Simulation summary

- ZrNiBe4 in P-6m2: PBEsol mass per unit volume 4.81 g/cc, DOS at the Fermi level 0.35 per eV per atom
- trigonal SrMg2P2 in P-3m1: r2SCAN hole effective mass in the heaviest direction 0.78 m_0, energy separation between the highest and second-highest valence bands at the VBM k-point 0.00 eV, minimum energy separation to the next conduction band for states near the CBM 1.52 eV, smallest energy separation to the next band among states near the valence band maximum 0.00 eV, abs(Ec↑ − Ec↓) 0.00 eV, abs(Ev↑ − Ev↓) 0.00 eV
- orthorhombic Na2Zn2TeO6 in C2221: r2SCAN net spin moment 0.00 μ_B/atom
- orthorhombic Rb2Zn3SiP4 in C222: r2SCAN high-frequency dielectric constant ε∞ (r2SCAN) 7.11
- trigonal Ca2InTe2I3 in P3m1: r2SCAN+rVV10, averaged at 300 K mean hole effective mass mh* 1.53 m_0
- trigonal TaNbS2Cl2 in P3m1: vdW-DF-cx net spin moment 0.00 μ_B/atom
- tetragonal Cu2BeHfTe4 in P-42m: r2SCAN, of the electrons alone refractive index 2.779, linear birefringence 0.030
- RbBa(CO3)F in P-6m2: r2SCAN theoretical VBM–CBM gap 4.57 eV
- orthorhombic ZnMoTeO6 in P21212, wavelength: 1550: at 1550 nm, r2SCAN carried to HSE06's gap by Miller's rule maximum phase-matched effective nonlinear coefficient at 1550 nm 4.49 pm/V, nonlinear optical figure of merit d²/n³ for phase matching at 1550 nm 2.34 pm²/V², powder SHG coefficient at 1550 nm 3.80 pm/V, second-order nonlinear coefficient d at 1550 nm for identically polarised fields, maximised over direction 5.19 pm/V
- Mn3GeC in Pm-3m: r2SCAN net spin moment 0.00 μ_B/atom
- cubic YPt2 in Fd-3m: PBEsol E_f -1.10 eV per atom
- tetragonal BaMg(O2)2 in I41/amd: r2SCAN mass per unit volume 4.86 g/cc, energy above the convex hull of competing phases 392 meV/atom, E_coh 4.17 eV per atom
- hexagonal SrCuSb in P63/mmc: r2SCAN+rVV10 mass per unit volume 5.88 g/cc, energy above the convex hull of competing phases -56 meV/atom, E_coh 3.79 eV per atom
- Na3ScF6 in Fm-3m: r2SCAN+rVV10 cell volume per atom 14.0 Å3/atom [measured: Na3ScF6 (P21/c): volume 13.20 Å³/atom (diffraction)]
- KMg2Cd2As3 in R-3m: r2SCAN net spin moment 0.00 μ_B/atom
- monoclinic Cu2P2SeS in P21: r2SCAN (remark: without LO-TO splitting) top zone-centre optical mode 462 cm⁻¹